First-principles data

Formula & Symmetry & System & Theory & Remark & Result & experiment \\
\hline
ZrTi$_4$Se$_{10}$ & P-3m1 & V$_\text{Se}$[0] (site 2 of 5), 45-atom cell, chemical potentials of the pure elements & r²SCAN+D3(BJ) & - & defect formation energy 2.4 eV & - \\
CdZn$_2$Se$_3$ (010) surface & Cc & film thickness 18.4 Å & hybrid DFT (HSE06) & - & ionization potential (IP) 6.2 eV & - \\
B2 PdAl & Pm-3m & Ge$_\text{Al}$, 1 out of 16 & DFT-PBEsol & - & density of states within about 0.4 eV of the Fermi energy 0.342 states/eV per atom & - \\
Cd8S7Se & Pmm2 & neutral Cd interstitial, 32-atom cell, from the pure elements & hybrid DFT (HSE06) & doubtful: it includes the strain energy of another functional's geometry & defect formation energy 3.1 eV & - \\
Li$_2$NbVSe$_4$ & P-6m2 & - & hybrid DFT (HSE06) & - & cell parameter a 3.439 Å; c lattice constant 13.44 Å & - \\
Sr$_2$Cu$_2$Zn & C2/m & Li$_\text{Cu}$, 1 out of 14 & hybrid DFT (HSE06) & - & ΔE$_{sub}$ 0.2 eV & - \\
MoNiCu2 & P4mm & Zn substituting for Ni, 1 in 8 & DFT (r2SCAN) & - & cell parameter a 2.590 Å; c lattice constant 7.333 Å; average of the 12 shortest interatomic distances from the doping site 2.597 Å; relative change in volume per atom 0.700 % & - \\
La$_2$S$_3$ & R-3c & - & DFT-PBEsol & - & atomic volume 29 Å^3/atom & La2S3 (Pnma): volume 25.78 Å³/atom (diffraction) \\
YZrZn & Cmcm & Hf$_\text{Zr}$, 1 out of 12 & DFT (r2SCAN) & - & cell parameter a 3.409 Å; b-axis lattice constant 15.95 Å; c lattice constant 5.004 Å; average of the 12 shortest interatomic distances from the doping site 3.226 Å; relative change in volume per atom -0.183 % & - \\
CeBr$_3$ & P6$_3$/m & - & hybrid DFT (HSE06) & - & magnetization M 0.2 μB per atom & - \\
Cd$_4$FeOTe$_4$ & I-4 & - & DFT-PBEsol & - & magnetization M 0.4 μB per atom & - \\
SrAuBi & F-43m & - & AM05 & - & density of states within about 0.4 eV of the Fermi energy 0.128 states/eV per atom & - \\
Y$_2$Pt$_3$AlGe$_4$ & P-4m2 & In$_\text{Ge}$ (site 3 of 3), 1 out of 16 & DFT-PBEsol & doubtful & density of states within about 0.4 eV of the Fermi energy 0.318 states/eV per atom & - \\
Zr$_3$Pd$_4$ & R-3 & Li$_\text{Pd}$ (site 2 of 3), 1 out of 16 & DFT (r2SCAN) & - & cell parameter a 12.57 Å; c lattice constant 5.562 Å; average of the 8 shortest interatomic distances from the doping site 2.913 Å; relative change in volume per atom 0.345 % & - \\
Cu$_2$CdGeSeTe$_3$ (010) surface & Cm & film thickness 8.5 Å & DFT-PBEsol & - & γ$_{surf}$ 0.5 J/m² & - \\
Ti$_2$Au$_2$C (11-20) surface & R-3m & film thickness 10.6 Å & DFT (r2SCAN) & - & γ$_{surf}$ 1.9 J/m² & - \\
LiNbO3-type ZnSnO$_3$ & R3c & Pd$_\text{Zn}$, 1 out of 8 & optB88-vdW & - & calculated electronic gap between occupied and empty levels 0.000 eV & - \\
Fe$_2$CoPt$_3$ & P4/mmm & Pd$_\text{Pt}$ (site 3 of 4), doped with 16.7% palladium & DFT-PBEsol & - & density of states within about 0.4 eV of the Fermi energy 0.919 states/eV per atom; DOS spin polarization near E$_F$ -44.68 %; total spin moment m$_s$ of the cell 17.04 μB; maximum atom-resolved spin moment 2.890 μB & - \\
AuSnAs & P1 & As$_\text{Au}$[0], 36-atom cell, chemical potentials of the pure elements & PET-MAD-S 1.6 (machine-learned potential) & - & defect formation energy 1.1 eV & - \\
In$_6$TeO$_{12}$ & R-3 & - & DFT-PBEsol & - & strong optical absorption onset E$_{onset}$ at 10 μm⁻¹ 3.016 eV; power reflection coefficient at 589 nm 17.00 %; refractive index n (λ = 589 nm) 2.393; extinction coefficient at 589 nm 0.142; refractive index n (λ = 193 nm) 2.185; extinction coefficient at 193 nm 0.634 & - \\
GaAlSe3 & - & neutral Al-on-Ga antisite in a sheet, 60-atom cell & DFT (r2SCAN) & - & ionization potential (IP) 6.5 eV & - \\
Cd$_4$S$_3$Te & Cm & Cl$_\text{Te}$, 1 out of 4 & hybrid DFT (HSE06) & - & calculated widest gap in the density of states around E$_F$ 0.967 eV; calculated electronic gap between occupied and empty levels 0.000 eV & - \\
D022 TiAl$_3$ & I4/mmm & Au$_\text{Al}$ (site 1 of 2), 1 out of 27 & hybrid DFT (HSE06) & - & ΔE$_{sub}$ 0.9 eV & - \\
Ca$_6$Ag$_{16}$N & Im-3m & - & DFT (r2SCAN) & - & cell parameter a 9.780 Å & a = 9.784 Å (diffraction) \\
Zn3N2 & Ia-3 & S substituting for N (site 2 of 2), 1 in 16 & MS0 & doubtful: it includes the strain energy of another functional's geometry & ΔE$_{sub}$ -0.3 eV & - \\
La$_5$AgS$_8$ & I-4 & V$_\text{S}$[0] (site 1 of 2), 28-site supercell & DFT-PBEsol & - & calculated widest gap in the density of states around E$_F$ 0.624 eV; calculated electronic gap between occupied and empty levels 0.624 eV & - \\
Ti2MnIr2NiAl2 & P-4m2 & Au substituting for Ir (site 1 of 2), 1 in 8 & DFT-PBEsol & - & ΔE$_{sub}$ 1.6 eV & - \\
Cu2CdIn2Se5 & Cm & (010) surface, 4.1 Å film & hybrid DFT (HSE06) & - & ionization potential (IP) 5.5 eV & - \\
Cu2InGaO4 & P-3m1 & neutral Cu vacancy, 32-atom cell, from the pure elements & SevenNet-l3i5 (machine-learned potential) & - & defect formation energy 0.7 eV & - \\
L12 MnPt3 & Pm-3m & - & DFT (r2SCAN) & - & density of states within about 0.4 eV of the Fermi energy 0.682 states/eV per atom; DOS spin polarization near E$_F$ 11.28 %; maximum atom-resolved spin moment 4.120 μB & ordered moment 3.6 μB (Cu3Au type, for Mn, 77 K, neutron diffraction and magnetization) \\
Y$_3$NiIn$_5$ (10-10) surface & P-62m & film thickness 12.8 Å & hybrid DFT (HSE06) & doubtful & work function Φ 3.7 eV & - \\
Zr2Mo2SiGe & P21/m & - & hybrid DFT (HSE06) & doubtful: it includes the strain energy of another functional's geometry & formation energy -0.8 eV per atom & - \\